DFT results

NaCl-type SnTe / DFT-PBE / cell volume per atom: 33 Å^3/atom [measured: volume = 31.45 Å³/atom (diffraction)]
Zr₂Sn₂S₇Se (space group P3m1, No. 156), P = 2 GPa / r2SCAN+D3(BJ) / cell volume per atom: 22 Å^3/atom
AgH₂N (space group I4̄, No. 82), P = 2 GPa / optB88-vdW / cell volume per atom: 10 Å^3/atom
TiSi₃O₈ (space group P3m1, No. 156), +3% (101̄0) biaxial strain / DFT-r2SCAN / cell volume per atom: 19 Å^3/atom
Sn (space group P6₃/mmc, No. 194), +1.6% (112̄0) biaxial strain / DFT-PBEsol / cell volume per atom: 36 Å^3/atom [measured: unstrained Sn (I41/amd): volume = 27.05 Å³/atom (diffraction)]
Sr₃Ti₄V₂O₁₅ (space group P1, No. 1) / PBE+U / cell volume per atom: 13 Å^3/atom
antifluorite K₂PtCl₆ / PET-MAD-S 1.6 (machine-learned potential) / cell volume per atom: 26 Å^3/atom [measured: volume = 25.00 Å³/atom (20 K, diffraction)]
Cd₃Sb₂ (space group Pn3̄m, No. 224) / DFT-r2SCAN / cell volume per atom: 31 Å^3/atom
MgTe (space group F-43m), at 3 GPa / r2SCAN+SOC / cell volume per atom: 32 Å^3/atom [measured: MgTe (P63mc) at ambient pressure: volume = 33.00 Å³/atom (diffraction)]
Sc2MnRh5B2 (space group P4/mbm) / DFT-PBE / cell volume per atom: 13 Å^3/atom [measured: volume = 13.43 Å³/atom (diffraction)]
Cu₂NCl (space group P4̄m2, No. 115) / SevenNet-l3i5 (machine-learned potential) (remark: doubtful: it relaxed to a cell whose proportions differ from the given one's by over 8%) / cell volume per atom: 15 Å^3/atom
α-Sn₂P₂O₇ (space group P2₁/c, No. 14), -1% (001) biaxial strain / DFT-PBEsol / cell volume per atom: 15 Å^3/atom [measured: unstrained Sn2P2O7 (P-1): volume = 15.19 Å³/atom (293 K, diffraction)]
AuCd₃ (space group Pm3̄m, No. 221) / MACE-MPA-0 (machine-learned potential) / cell volume per atom: 20 Å^3/atom [measured: AuCd3 (P63cm): volume = 20.38 Å³/atom (diffraction)]
NaBiO₂ (space group C2/c, No. 15) / PET-MAD-S 1.6 (machine-learned potential) / cell volume per atom: 15 Å^3/atom [measured: volume = 15.60 Å³/atom (diffraction)]
Sn₆C₅Ge (space group P3m1, No. 156) / DFT (LDA) / cell volume per atom: 17 Å^3/atom
rhombohedral Bi2Te3 (space group R-3m) / r2SCAN+D3(BJ) / cell volume per atom: 35 Å^3/atom [measured: volume = 33.95 Å³/atom (diffraction)]
Ta3W2Pt5 (space group P4/mmm), -0.75% biaxial strain in the (001) plane / PBE+rVV10L / cell volume per atom: 16 Å^3/atom
pyrite-type SnO₂ (space group Pa3̄, No. 205), -1% (111) biaxial strain / rigid-ion Morse (force field) / cell volume per atom: 11 Å^3/atom [measured: unstrained SnO2 (P42/mnm): volume = 11.92 Å³/atom (diffraction)]
ordered Hf₀.₅Ti₀.₅O₂ (space group Pc, No. 7) / SevenNet-0 (machine-learned potential) / cell volume per atom: 12 Å^3/atom
In (space group P6/mmm, No. 191) / SCAN / cell volume per atom: 27 Å^3/atom [measured: In (I4/mmm): volume = 26.14 Å³/atom (diffraction)]
Pb₂SiGeO₈ (space group Pm, No. 6) / SevenNet-l3i5+D3(BJ) (machine-learned potential) / cell volume per atom: 11 Å^3/atom
NaAgGa2S4 (space group C2/m), at 1 GPa / PET-OMat-S (machine-learned potential) / cell volume per atom: 19 Å^3/atom
K₂Au₂Zr₂PN₃ (space group Fmm2, No. 42) / DFT-PBEsol / cell volume per atom: 24 Å^3/atom
BaSrIrO4 (space group I4mm), +2.4% biaxial strain in the (001) plane / DFT-PBEsol / cell volume per atom: 15 Å^3/atom
In2PAs (space group P3m1) / PET-OMAD-S (machine-learned potential) / cell volume per atom: 27 Å^3/atom
stannite Cu2ZnGeSe4 (space group I-42m) / CHGNet 0.3.0 (machine-learned potential) / cell volume per atom: 23 Å^3/atom [measured: volume = 21.73 Å³/atom (diffraction)]
CsGeI2Br (space group Pmmm), -0.8% biaxial strain in the (001) plane / DFT-PBEsol / cell volume per atom: 37 Å^3/atom
MnCl₂ (space group Fm3̄m, No. 225) / PBE+D2 (remark: not the ground state) / cell volume per atom: 21 Å^3/atom
Ba2BiSbS6 (space group C2/m), +3% uniaxial strain along [100] / DFT-PBE / cell volume per atom: 28 Å^3/atom
gamma-ZrH (space group P42/mmc), at 3 GPa / PET-OMat-S (machine-learned potential) / cell volume per atom: 13 Å^3/atom [measured: ZrH (P42/mmc) at ambient pressure: volume = 13.01 Å³/atom (diffraction)]
ordered Si₀.₆₂₅Ge₀.₃₇₅ (space group P4̄3m, No. 215) / PBE+D2 / cell volume per atom: 21 Å^3/atom
CdHgSnS₄ (space group I4̄, No. 82) / DFT-PBE / cell volume per atom: 27 Å^3/atom